First-principles data

Compound, Symmetry, Case, Functional, Remark, Result, lab value
AlPO4, #13, -, r2SCAN+D3(BJ)-ATM, -, average high-frequency dielectric constant 3.317; polarization-averaged long-wavelength refractive index 1.821, "AlPO4 (P3221): electronic permittivity 2.35 (along c, optical value quoted from Weber's handbook); AlPO4 (berlinite): refractive index 1.529 (at 589 nm, single tabulated index)"
K3BrCl2F6, C2/m, -, PBEsol, -, average high-frequency dielectric constant 2.167; polarization-averaged long-wavelength refractive index 1.472, -
NaSbSSe, #160, -, PBEsol, doubtful, average high-frequency dielectric constant 11.00; polarization-averaged long-wavelength refractive index 3.316, -
GaInSe2, #9, -, PBEsol, doubtful, average high-frequency dielectric constant 13.06; polarization-averaged long-wavelength refractive index 3.615, -
K3NaSe4O10, Pm, -, SG4, -, average high-frequency dielectric constant 2.989; polarization-averaged long-wavelength refractive index 1.729, -
Ba3TiSn2O9, P-3m1, -, r2SCAN, -, average high-frequency dielectric constant 4.676; polarization-averaged long-wavelength refractive index 2.163; signed birefringence (n_ε − n_ω) -0.009, -
AlNaPH, #186, -, r2SCAN+D3(BJ), -, average high-frequency dielectric constant 5.257; polarization-averaged long-wavelength refractive index 2.293; signed birefringence (n_ε − n_ω) -0.360, -
ZnBa2F6, #164, -1.5% axial strain in the [0001] direction, N12, -, average high-frequency dielectric constant 2.560; polarization-averaged long-wavelength refractive index 1.600; signed birefringence (n_ε − n_ω) -0.001, -
CsBaP, P4/nmm, -, PBEsol, doubtful, average high-frequency dielectric constant 6.965; polarization-averaged long-wavelength refractive index 2.639, -
ZnNaKTe2, #119, -, PBEsol, doubtful, average high-frequency dielectric constant 6.857; polarization-averaged long-wavelength refractive index 2.619, -
Li2Ba2SbBi, #187, -, PBEsol, doubtful, average high-frequency dielectric constant 11.74; polarization-averaged long-wavelength refractive index 3.426, -
InCa2NaBr6, #146, -, r2SCAN, -, average high-frequency dielectric constant 3.262; polarization-averaged long-wavelength refractive index 1.806; signed birefringence (n_ε − n_ω) -0.030, -